Calculated properties

WC-type MoC, (0001) biaxial strain, ε = -2%; DFT-LDA (remark: without LO-TO splitting); highest phonon wavenumber at q = 0 (without LO–TO splitting): 649 cm-1
LiAgZnIn in F-43m; PET-OMAD-S (machine-learned potential) (remark: without LO-TO splitting); highest phonon wavenumber at q = 0 (without LO–TO splitting): 314 cm-1
Ca2 Pd1 Pt1 in P4/mmm, no. 123; HSE12s (remark: without LO-TO splitting); highest phonon wavenumber at q = 0 (without LO–TO splitting): 282 cm-1
cotunnite-type CaF2; PET-OMAD-S (machine-learned potential) (remark: without LO-TO splitting); highest phonon wavenumber at q = 0 (without LO–TO splitting): 412 cm-1; vs experiment: CaF2 (fluorite, Fm-3m): highest zone-centre phonon = 320 cm⁻¹ (Raman spectroscopy)
Ge1 Pb1 S2 Se2 in C2/m, no. 12; vdW-DF2 (remark: without LO-TO splitting); highest phonon wavenumber at q = 0 (without LO–TO splitting): 184 cm-1
Bi1 Sb1 Se2 Te1 in P21/m, no. 11; BEEF-vdW (remark: without LO-TO splitting); highest phonon wavenumber at q = 0 (without LO–TO splitting): 179 cm-1; vs experiment: Bi1 Sb1 Se2 Te1 (alloy, R-3m): highest zone-centre phonon = 186.6 cm⁻¹ (5 K, Raman)
Cd5Cu in P4/mmm; GGA-PBEsol (remark: without LO-TO splitting); highest phonon wavenumber at q = 0 (without LO–TO splitting): 158 cm-1
O2 Sc6 Ta1 V1 in Fm-3m, no. 225; GGA-PBEsol (remark: without LO-TO splitting); highest phonon wavenumber at q = 0 (without LO–TO splitting): 424 cm-1
C3 Ge1 Nb3 Sn1 in Pmm2, no. 25, (001) biaxial strain, ε = +0.5%; r²SCAN+rVV10 (remark: without LO-TO splitting); highest phonon wavenumber at q = 0 (without LO–TO splitting): 662 cm-1
Ag1 In2 Pt1 in P4/mmm, no. 123; WC (remark: doubtful: it relaxed to a cell whose proportions differ from the given one's by over 8%; without LO-TO splitting); highest phonon wavenumber at q = 0 (without LO–TO splitting): 180 cm-1
Fe1 Ni1 Pt2 in P4/mmm, no. 123, (001) biaxial strain, ε = +0.5%; PET-OMat-S (machine-learned potential) (remark: without LO-TO splitting); highest phonon wavenumber at q = 0 (without LO–TO splitting): 220 cm-1
Li2 Na2 P2 Sr1 in R-3m, no. 166; PET-MAD-S 1.6 (machine-learned potential) (remark: without LO-TO splitting); highest phonon wavenumber at q = 0 (without LO–TO splitting): 374 cm-1